rutile SnO2, -1.5% biaxial strain in the (001) plane; PBE0; calculated smallest valence-to-conduction band gap at the same k-point: 3.238 eV [observed: unstrained SnO2 (tetragonal, P42/mnm): band gap 3.6 eV]
ordered AlTa0.5Nb0.5O4 (Pnc2, no. 30), +1.5% biaxial strain in the (100) plane; HSE06@PBE; calculated smallest valence-to-conduction band gap at the same k-point: 5.011 eV
Mg2Cd2ZnHgTe6 (C2, no. 5), -1% biaxial strain in the (100) plane; DFT-r2SCAN; calculated smallest valence-to-conduction band gap at the same k-point: 1.368 eV
ordered ZnGa0.5Al1.5O4 (Cm, no. 8), -4.5% biaxial strain in the (010) plane; PBE0@PBE; calculated smallest valence-to-conduction band gap at the same k-point: 5.472 eV
CdIn2Te4 (I-4), on the lattice of CdGa2Te4; rSCAN; calculated smallest valence-to-conduction band gap at the same k-point: 1.086 eV [observed: unstrained CdIn2Te4 (I-4): smallest direct gap 1.25 eV (293 K, unpolarized, optical absorption)]
BaSnTi2O6 (P4/mmm, no. 123); DFT-r2SCAN; calculated smallest valence-to-conduction band gap at the same k-point: 1.788 eV
ordered GeS0.2Te0.8 (Cm, no. 8), -1.2% biaxial strain in the (001) plane; GW (G0W0@PBE); calculated smallest valence-to-conduction band gap at the same k-point: 0.854 eV
TiPtSi (F-43m, no. 216), -1% uniaxial strain along [001]; GW (G0W0@PBEsol); calculated smallest valence-to-conduction band gap at the same k-point: 2.282 eV
ordered Ga0.6Al0.4P (Cm, no. 8), -3% uniaxial strain along [100]; DFT (LDA); calculated smallest valence-to-conduction band gap at the same k-point: 1.990 eV
MgZn3O4 (P4/mmm); DFT-HSE06; calculated smallest valence-to-conduction band gap at the same k-point: 4.309 eV [observed: Mg0.25Zn0.75O (alloy, wurtzite, P63mc): band gap 3.8 eV (film, 300 K, optical absorption)]
hexagonal GeSb4Te7, +3% biaxial strain in the (0001) plane, other dimensions held; DFT (LDA) (remark: doubtful: the gap is so narrow that the bands may be crossed or inverted); calculated smallest valence-to-conduction band gap at the same k-point: 0.103 eV
ordered In0.75Ga0.25Se, sheet; DFT-PBE; calculated smallest valence-to-conduction band gap at the same k-point: 1.780 eV
NaC (I41/acd, no. 142); DFT-PBEsol; calculated smallest valence-to-conduction band gap at the same k-point: 3.396 eV
ordered KCl0.5I0.5 (R-3m, no. 166); HSE06@PBE; calculated smallest valence-to-conduction band gap at the same k-point: 4.961 eV
Ga2AlAs3 (I-4m2); HSE06@PBE; calculated smallest valence-to-conduction band gap at the same k-point: 1.638 eV
zircon-type BNbO4; DFT (LDA); calculated smallest valence-to-conduction band gap at the same k-point: 2.736 eV
BaAl2B2O7 (R32, no. 155), +3% biaxial strain in the (0001) plane; revPBE+D3; calculated smallest valence-to-conduction band gap at the same k-point: 4.891 eV [observed: unstrained BaAl2B2O7 (R32): optical gap 6.19 eV]
InGa5S6 (Cm, no. 8), on the lattice of InGa5Se6; HSE06@PBE; calculated smallest valence-to-conduction band gap at the same k-point: 1.606 eV
SnMgO2 (P4mm, no. 99); DFT (LDA); calculated smallest valence-to-conduction band gap at the same k-point: 1.765 eV
corundum-type Mg4Ta2O9 (P-3c1); DFT-r2SCAN; calculated smallest valence-to-conduction band gap at the same k-point: 4.774 eV
ordered MoS0.5Se1.5, sheet, -1.6% biaxial strain in its plane; HSE06@PBE; calculated smallest valence-to-conduction band gap at the same k-point: 2.067 eV
ordered SnS0.25Se0.75 (Pm, no. 6), at 6 GPa; rev-vdW-DF2; calculated smallest valence-to-conduction band gap at the same k-point: 0.704 eV [observed: SnS0.25Se0.75 (alloy, Pnma) at ambient pressure: band gap 0.94 eV (300 K)]
GeTiO4 (F-43m, no. 216), on the lattice of GeSiO4; DFT-PBEsol; calculated smallest valence-to-conduction band gap at the same k-point: 5.544 eV
GeTi3O8 (P312, no. 149), -3% uniaxial strain along [0001]; DFT (LDA); calculated smallest valence-to-conduction band gap at the same k-point: 3.568 eV